AlN (F-43m) (on the lattice of GaN) was studied in HSE06, where its computed direct band gap equals 4.422 eV. When AlN (F-43m) is measured, the smallest direct gap is 5.93 eV (film, spectroscopic ellipsometry).